Computed values

DFT-r2SCAN gives SnCdTe2 (space group P-6m2) (at 4 GPa) a DOS near EF (about ±0.2 eV) of 0.422 states/eV per atom.

MACE-MPA-0 (machine-learned potential) predicts that antiperovskite Ca3SnO (space group Pm-3m) has a vL (polycrystal) of 5.723 km s⁻¹, a shear sound speed (polycrystalline) of 3.480 km s⁻¹ and a Debye temperature derived from elastic moduli of 402.0 K.

DFT-PBE predicts that EuO2Sr (space group P2/m, no. 10) (+3.6% uniaxial strain along [001]) has an atomic volume of 17.2 Å³/atom.

DFT-PBE gives Al2AsP (space group P3m1, no. 156) (+3% biaxial strain in the (0001) plane) a strain component in the direction normal to (0001) of -1.296 %.

PET-MAD-S 1.6+D3(BJ) (machine-learned potential) gives WS2 (tungsten(IV) sulfide) (space group P63/mmc, no. 194) (+1.2% biaxial strain in the (0001) plane) a lowest q = 0 optical phonon frequency ν_opt (minus sign if imaginary) of 27.43 cm⁻¹.

DFT-PBEsol gives hexagonal lanthanum trichloride (space group P63/m, no. 176) (-0.8% biaxial strain in the (0001) plane) a computed VBM–CBM gap of 4.05 eV. Measurements on unstrained LaCl3 (P63/m) find a band gap of 7.0 eV.

DFT-PBEsol predicts that Mn (elemental manganese) (space group Fmmm, no. 69) has a DOS near EF (about ±0.4 eV) of 1.681 states/eV per atom and a largest atomic spin magnetic moment of 1.444 μB. In experiments on Mn (α-Mn, I-43m), the ordered moment is 1.9 μB (for Mn, first of four inequivalent moments).

HSE06@PBE predicts that Cd3Hf2O9Sn (space group P3m1, no. 156) has a computed Eg (direct) of 1.898 eV.

DFT-PBE gives GeP8Si3Zn4 (space group P-4, no. 81) an atomic volume of 19.7 Å³/atom.

DFT-r2SCAN predicts that Co8NbTaTi2 (space group R3m, no. 160) (at 7.5 GPa) has a DOS near EF (about ±0.4 eV) of 1.277 states/eV per atom.

GFN1-xTB (tight binding) gives Mo3Se8W (space group Pmm2, no. 25) (-0.75% biaxial strain in the (010) plane) an atomic volume of 19.5 Å³/atom.

DFT-PBEsol predicts that Al2In4P5Sb (space group Pm, no. 6) (-4.5% uniaxial strain along [001], other dimensions held) has a me* of 0.14 m0.

DFT-r2SCAN predicts that HgTe2Zn (space group P3m1, no. 156) has an atomic volume of 31.8 Å³/atom.

PET-OMat-S (machine-learned potential) predicts that brookite titanium(IV) oxide has an atomic volume of 11.0 Å³/atom. As measured, it has a volume of 10.72 Å³/atom (diffraction).

MACE-MPA-0 (machine-learned potential) predicts that Ga2Al2N3P (space group Cm) (+3.6% uniaxial strain along [010], other dimensions held) has an E_strained − E_unstrained of 10.34 meV per atom and a uniaxial stress (tension positive) of 6.690 GPa.

DFT-PBEsol predicts that BaSrTi2O6 (BST 50/50) (space group Amm2, no. 38) (+1% biaxial strain in the (010) plane, other dimensions held) has a me* of 0.68 m0.

rev-vdW-DF2 gives tetragonal barium metatitanate (space group P4mm, no. 99) (on the lattice of PbTiO3) a computed Eg (direct) of 2.415 eV. As measured, unstrained BaTiO3 (P4mm) has a smallest direct gap of 3.05 eV (298 K, optical absorption).

optB88-vdW gives zinc-blende GeSi (remark: doubtful: it includes the strain energy of another functional's geometry) a relative total energy (C2/m phase taken as zero) of 10.85 meV per atom.

WC gives Sc2GaN3 (space group I4/mmm) a computed VBM–CBM gap of 0.41 eV.

vdW-DF predicts that Al2Ga5LaO12 (space group R3, no. 146) (remark: doubtful) has a directional harmonic mean hole mass ⟨1/mh*⟩⁻¹ of 1.820 m0.

DFT-PBEsol predicts that PtCoOSe (space group R3m) (-0.8% biaxial strain in the (0001) plane) has a computed VBM–CBM gap of 0.00 eV.

MACE-MPA-0 (machine-learned potential) predicts that HfZrGe2O8 (space group C222) has an atomic volume of 12.8 Å³/atom.

DFT-PBE predicts that ZnCo3C (space group Pm-3m) has a DOS near EF (about ±0.2 eV) of 0.735 states/eV per atom, a DOS spin polarization near EF of -58.37 %, a largest atomic spin magnetic moment of 0.397 μB, an intraband plasma frequency ωp (isotropic average) of 2.932 eV and a (ρλ)_avg over directions of 14.10 10⁻¹⁶ Ω m².

DFT-PBEsol gives Al2AsSb (space group P3m1) (-1% biaxial strain in the (0001) plane) a unit cell dimension a of 4.135 Å, a lattice parameter c of 6.924 Å, a mass per unit volume of 4.061 g/cc, an average nearest-neighbor distance of 2.511 Å, a shortest Sb–neighbor distance in the first coordination shell of 2.600 Å and a longest Sb–neighbour distance in the first coordination sphere of 2.665 Å.

PBE+D3(BJ) predicts that NbSe2 (niobium(IV) selenide) (space group R3m, no. 160) (at 8 GPa) has a DOS near EF (about ±0.2 eV) of 0.781 states/eV per atom and an average Fermi velocity of 2.832 10⁵ m/s.

DFT-PBE predicts that CdMg2S4Zn (space group I-42m, no. 121) has a unit cell dimension a of 5.712 Å, a lattice parameter c of 11.27 Å, a mass per unit volume of 3.203 g/cc, an average nearest-neighbor distance of 2.417 Å, a shortest Cd–neighbor distance in the first coordination shell of 2.567 Å and a longest Cd–neighbour distance in the first coordination sphere of 2.567 Å.

DFT (LDA) gives WC-type niobium(III) nitride (+1% biaxial strain in the (0001) plane) (remark: without LO-TO splitting) an ω_max(Γ) of 548 cm⁻¹.

AM05 predicts that Co7CuTa4 (space group C2/m, no. 12) (+1% biaxial strain in the (100) plane) has a DOS near EF (about ±0.4 eV) of 1.341 states/eV per atom, an E_strained − E_unstrained of 4.051 meV per atom and a ⟨σ∥⟩ (tension positive) of 5.054 GPa.

B3LYP+D3(BJ) predicts that rock-salt LiCl (space group Fm-3m) has a computed VBM–CBM gap of 8.41 eV. In the lab, it shows a band gap of 9.5 eV (NaCl structure, approximate value).

DFT (LDA) predicts that GeSi6Sn (space group Cm, no. 8) has an atomic volume of 21.3 Å³/atom.

DFT-PBEsol predicts that Fe2Pt3Co3 (space group P4mm) (+2.4% biaxial strain in the (001) plane, other dimensions held) has a DOS near EF (about ±0.2 eV) of 0.872 states/eV per atom, a DOS spin polarization near EF of -47.82 %, a largest atomic spin magnetic moment of 2.961 μB and a ⟨σ∥⟩ (tension positive) of 11.26 GPa.

rVV10 predicts that NbAs (space group P63mc) has an average Fermi velocity of 1.793 10⁵ m/s.